Calculated properties

Q: What does r²SCAN give for CuNi (Pmma)?
A: The near-Fermi-level density of states (DOS, window half-width ≈ 0.2 eV) is 1.105 states/eV per atom, the Voigt–Reuss–Hill shear modulus is 68.82 GPa, the Hill-averaged Young's modulus is 184.7 GPa, the polycrystalline Poisson's ratio ν (Hill average) is 0.342, the polycrystalline longitudinal elastic wave velocity v_l is 5.540 km/s and the polycrystalline transverse sound velocity is 2.717 km/s.
As measured, Cu0.5Ni0.5 (alloy, Fm-3m) has a Young's modulus of 200 GPa (film, homogeneous annealed foil, (111) texture, in-plane, microtensile test).

Q: What does mBEEF give for orthorhombic Ba2HfS4 (No. 55)?
A: The theoretical energy band gap is 2.04 eV.

Q: What does TASK give for tetragonal Ca3Ga2O6 (No. 139) (+2% strain along [100], no Poisson relaxation)?
A: The theoretical E_g^dir is 3.841 eV.

Q: What does HSE06+D3 give for triclinic C16H22Br6F2N2Sn (No. 2)?
A: The cell volume per atom is 12.6 A^3/atom.
As measured, it has a volume of 12.91 Å³/atom (296 K, diffraction).

Q: What does rMGGAC give for ZrSeTe (I212121)?
A: The threshold energy for strong absorption (10 per micrometer) is 2.143 eV, the reflectance at 589 nm is 28.00 %, the refractive index at 589 nm is 3.188, the optical constant k at λ = 589 nm is 0.416, the refractive index at 193 nm is 1.327 and the optical constant k at λ = 193 nm is 0.998.

Task: estimate the PBEsol+DMFT result for PdNiGe2 (P21/m).
Answer: largest persistent d-electron local moment in the paramagnet 0.043 Bohr magnetons, maximum instantaneous local moment of a d shell 0.988 Bohr magnetons and quasiparticle mass renormalization 1.120

Q: What does PBEsol give for trigonal ZrMo2Si3C6 (No. 156)?
A: The cell volume per atom is 11.9 A^3/atom.

Q: What does PBEsol give for tetragonal BaCrS2 (No. 129) (↑↓↑↓ spin order)?
A: The net magnetic moment μ is 0.00 μB/atom.

Task: estimate the PBEsol result for μ-Nb6Co7 (+2% [0001] uniaxial strain).
Answer: cell length a 4.781 angstrom, cell parameter along the c axis 26.19 angstrom, calculated density 9.319 g/cc, mean nearest-neighbour distance 2.509 angstrom, shortest Nb–X distance (X in the first shell) 2.612 angstrom and longest Nb bond length in the first coordination shell 3.089 angstrom

Task: estimate the r²SCAN result for TiO2(B).
Answer: theoretical energy band gap 3.19 eV
As measured, it has a band gap of 3.0 eV (TiO2 (B), n-type).

Q: What does r²SCAN+rVV10 give for Hf3GeO (Cmcm) (+2.4% uniaxial strain along [100])?
A: The reflectance at 589 nm is 50.15 %, the refractive index at 589 nm is 3.114, the optical constant k at λ = 589 nm is 2.840, the refractive index at 193 nm is 1.878 and the optical constant k at λ = 193 nm is 1.852.

Q: What does HSE06+D3 give for C6H18AlCl3N2 (Pnma) (+1% uniaxial strain along [100])?
A: The cell length a is 9.531 angstrom, the b lattice parameter is 9.844 angstrom, the cell parameter along the c axis is 12.79 angstrom, the calculated density is 1.392 g/cc, the mean nearest-neighbour distance is 1.259 angstrom and the shortest Al–X distance (X in the first shell) is 2.165 angstrom.
In experiments on C6H18AlCl3N2 (Pnma), a = 9.645, b = 9.994, c = 12.918 Å (203 K, diffraction, on the paper's own axes).

Task: estimate the MACE-MPA-0 (machine-learned potential) result for ZrMo3 (Immm).
Answer: cell volume per atom 17.0 A^3/atom

Task: estimate the SevenNet-l3i5 (machine-learned potential) result for orthorhombic CaPbSn2O6 (No. 25).
Answer: E_form -1.73 eV atom⁻¹

Q: What does TPSSh give for trigonal Zn2Hg4SSe5 (No. 156)?
A: The theoretical energy band gap is 0.21 eV.

Q: What does PBEsol give for InAlS3 (Pm-3m) (remark: without LO-TO splitting)?
A: The top zone-centre optical mode is 437 1/cm.

Task: estimate the PET-OMat-S (machine-learned potential) result for cubic MnIrCoGe (No. 216).
Answer: E_form -0.24 eV atom⁻¹

Q: What does r²SCAN give for rhombohedral SbBSe (No. 166) (under biaxial strain of +4.5% in the (0001) plane, other dimensions fixed)?
A: The near-Fermi-level density of states (DOS, window half-width ≈ 0.2 eV) is 0.141 states/eV per atom.

Task: estimate the SevenNet-l3i5 (machine-learned potential) result for trigonal Au7Zn2 (No. 162).
Answer: lowest optical phonon frequency at Γ (imaginary shown as negative) 32.79 1/cm

Q: What does HSE06 give for orthorhombic Ta6CrOsRu4 (No. 71)?
A: The cell volume per atom is 15.4 A^3/atom.

Task: estimate the HSE06 result for orthorhombic Ba2Au3P3 (No. 71).
Answer: E_form -0.61 eV atom⁻¹

Task: estimate the rev-vdW-DF2 result for trigonal GeGaPSe (No. 156) (remark: without LO-TO splitting).
Answer: top zone-centre optical mode 354 1/cm

Q: What does r²SCAN+SOC give for tetragonal K2NiCl5 (No. 107)?
A: The net magnetic moment μ is 0.12 μB/atom.

Q: What does rVV10 give for monoclinic C6H9N3O2 (No. 4)?
A: The average electron effective mass is 3.94 m₀.

Task: estimate the PET-OMat-S (machine-learned potential) result for tetragonal ordered Sn0.8Ge0.2Se (No. 79).
Answer: lowest optical phonon frequency at Γ (imaginary shown as negative) -40.29 1/cm

Q: What does BLYP give for TiIr2B4 (Immm)?
A: The near-Fermi-level density of states (DOS, window half-width ≈ 0.2 eV) is 0.313 states/eV per atom.

Task: estimate the PBEsol result for cubic Mg2ScNbO6 (No. 225) (remark: without LO-TO splitting).
Answer: top zone-centre optical mode 926 1/cm

Task: estimate the PET-OMAD-S (machine-learned potential) result for trigonal Ta3NbW2C3 (No. 156) (P3m1 ordered phase, 25% dissimilar pairs).
Answer: energy relative to the P3m1 ordering with 0% unlike pairs -18.25 meV atom⁻¹

Task: estimate the HSE06 result for rhombohedral Mn3WO6 (No. 148) (-1% [11-20] uniaxial strain) (remark: not the ground state).
Answer: net magnetic moment μ 1.50 μB/atom

Q: What does r²SCAN give for orthorhombic Mn6B2Si (No. 71) (-0.8% biaxial strain parallel to (100))?
A: The near-Fermi-level density of states (DOS, window half-width ≈ 0.4 eV) is 1.014 states/eV per atom, the strain energy per atom is 2.278 meV atom⁻¹ and the ⟨σ_∥⟩ (tension positive) is -4.751 GPa.

Task: estimate the EAM (force field) result for tetragonal TiPd (No. 129).
Answer: Voigt–Reuss–Hill shear modulus 28.38 GPa, Hill-averaged Young's modulus 79.59 GPa, elastic stiffness constant C11 140.0 GPa, elastic stiffness constant C12 136.4 GPa, elastic stiffness constant C13 131.4 GPa and elastic stiffness constant C33 144.3 GPa

Task: estimate the PBEsol result for BaSrAl4S8 (C222).
Answer: cell volume per atom 24.0 A^3/atom